First-principles data

CdZn2S3 (P3m1) was studied in HSE06@PBE, where its calculated smallest direct gap equals 2.374 eV. the lithium bismuth lead oxide LiBiPb2O6 (R3) (-1.5% biaxial strain in (0001), no Poisson relaxation) was studied in vdW-DF-C09, where its calculated smallest direct gap equals 1.005 eV. the lanthanum lead tantalum oxide LaPb2TaO6 (Fm-3m) was studied in DFT (PBEsol), where its volume equals 15.8 Å³/atom. Within DFT (PBEsol), Mg3Cd3S5Se (P3m1) (constrained to the Mg3Zn3S5Se lattice) is found to have a mean electron effective mass of 0.20 m_e. ordered Hf0.5Zr0.5O2 (I4_1/a) was studied in vdW-DF-cx, where its formation energy equals -3.71 eV/atom. Within HSE06 hybrid DFT, cubic BaZrO3 (Pm-3m) is found to have a calculated smallest direct gap of 4.879 eV. As measured, BaZrO3 (Pm-3m) has a smallest direct gap of 4.86 eV (cubic perovskite, UV-visible transmittance). the gallium aluminum phosphide Ga2AlP3 (P3m1) was studied in DFT (PBE), where its hole mass (harmonic mean over directions) equals 0.254 m_e. Within DFT (PBE), MgGeNBi (P3m1) is found to have a bulk modulus of 37 GPa. Within PBE0@PBE, the potassium tantalum niobium oxide K3TaNb2O9 (Amm2) (+1.5% biaxial strain parallel to (100)) is found to have a calculated smallest direct gap of 5.184 eV. the strontium gallium lead oxide SrGa2PbO6 (R-3) (P = 3 GPa) was studied in r2SCAN meta-GGA, where its lattice constant a equals 5.292 Å, its lattice constant c equals 17.61 Å, its density equals 6.186 g/cm³, its mean distance to the nearest neighbour equals 2.023 Å and its mean distance from the Sr site to its 6 nearest neighbours equals 2.503 Å. Within DFT (PBE), intermetallic AuIn (P3m1) (-3% biaxial strain parallel to (0001)) is found to have a volume of 22.5 Å³/atom. W2PtSe2Te4 (P3m1) was studied in DFT (PBE), where its density of states within about 0.2 eV of the Fermi level equals 0.410 states/eV per atom. cubic double perovskite Cs2NaBiI6 (-0.75% biaxial strain parallel to (111)) was studied in HSE06@PBE, where its calculated band gap equals 2.97 eV. Within DFT-LDA, MgCuSbBr (P4/mmm) is found to have a lowest optical phonon at the zone centre (negative if imaginary) of -53.61 cm⁻¹. Within DFT (PBEsol), CaTiAsI (Pmm2) is found to have a lattice constant a of 4.362 Å, a lattice constant b of 4.916 Å, a lattice constant c of 5.698 Å, a density of 3.938 g/cm³ and a mean distance to the nearest neighbour of 2.646 Å. the tantalum niobium oxide TaNbO5 (P2/m) (-2.4% biaxial strain parallel to (001)) was studied in DFT (PBEsol) (remark: doubtful), where its hole mass (harmonic mean over directions) equals 3.980 m_e. the barium ruthenium tin oxide Ba2RuSnO6 (P4/mmm) was studied in HSE06 hybrid DFT, where its net magnetic moment equals 0.20 μB/atom. ordered Mg0.5Zn0.5Se (P3m1) was studied in LDA (VWN), where its hole mass (harmonic mean over directions) equals 0.317 m_e. Within DFT (PBE), Sr2ZrHfO6 (P4/mbm) is found to have a formation energy of -3.36 eV/atom. Within SevenNet-l3i5 (machine-learned potential), ZrGeO4 (P2_1) (remark: doubtful) is found to have a lowest optical phonon at the zone centre (negative if imaginary) of 119.2 cm⁻¹. Within r2SCAN meta-GGA, the sodium manganese zirconium fluoride NaMnZr2F11 (C2/m) is found to have a net magnetic moment of 0.33 μB/atom. LaAl2Ge2 (P-3m1) was studied in DFT (PBE), where its volume equals 23.0 Å³/atom. Experimentally, LaAl2Ge2 (P-3m1) has a volume of 22.43 Å³/atom (diffraction). Within HSE06 hybrid DFT, the silver copper oxide AgCuO (Cmme) (+1% uniaxial strain parallel to [001]) (remark: doubtful: the step to a band edge, which was taken from another method's bands, may not hold here) is found to have a calculated band gap of 1.56 eV. HfWSi4 (Amm2) was studied in MACE-MPA-0 (machine-learned potential), where its formation energy equals -0.23 eV/atom. Within DFT (PBEsol), TaNbCN (Cm) (-1.2% uniaxial strain parallel to [010]) is found to have a volume of 10.6 Å³/atom. PdNiGeSi (Pm) was studied in DFT (PBE), where its volume equals 14.4 Å³/atom. Within r²SCAN0, LaSO (Cmce) (-1.5% uniaxial strain parallel to [100]) is found to have a calculated band gap of 3.47 eV. Experiment gives LaSO (Cmce) an optical gap of 2.56 eV (the onset of absorption within the sulphur pairs, at an unstated temperature, by diffuse reflectance, on a powder). Rb4SrNi3F12 (R-3m) was studied in PBE+U, where its calculated gap between filled and empty bands at the mesh's k-points, which can be wider than the band gap (0 if under 0.1 eV) equals 5.51 eV. A free-standing 2D crystal of BSb was studied in RPBE, where its mean in-plane Young's modulus of the sheet equals 85.17 N/m. Within r2SCAN meta-GGA, ordered CdS0.6Se0.4 (Cm) (+1.5% biaxial strain parallel to (001)) is found to have a calculated smallest direct gap of 1.170 eV. Hf3Ni2Al (Fd-3m) was studied in DFT (PBE), where its volume equals 16.7 Å³/atom. 2H-SiC (P63mc) (started as wurtzite) was studied in HSEsol, where its calculated band gap equals 3.10 eV. In the lab, it shows a band gap of 3.3 eV (2H, indirect).